Computed values

α-MoNiO$_{4}$ by r2SCAN+U → bulk modulus 138 GPa
AlB$_{2}$Fe$_{2}$ (space group I4$_{1}$/amd) by DFT (r2SCAN) → bulk modulus 233 GPa [observed: AlB2Fe2 (Cmmm): bulk modulus = 162.4 GPa (298 K, mechanical resonance)]
CoRhBi (space group Cmcm) by r2SCAN+rVV10 → bulk modulus 130 GPa
Al$_{3}$FeN$_{4}$ (space group P$\bar{4}$2m) by DFT (r2SCAN) → bulk modulus 200 GPa
BeO$_{4}$Ti$_{2}$ (space group P2$_{1}$/c) by r2SCAN+U → bulk modulus 197 GPa
B$_{3}$NiTi$_{2}$ (space group P$\bar{3}$m1) by DFT (r2SCAN) → bulk modulus 210 GPa
KSiC11NF6 (space group Pm) by r2SCAN+rVV10 → bulk modulus 105 GPa
Fe6TeO12 (space group R-3) by DFT (r2SCAN) → bulk modulus 147 GPa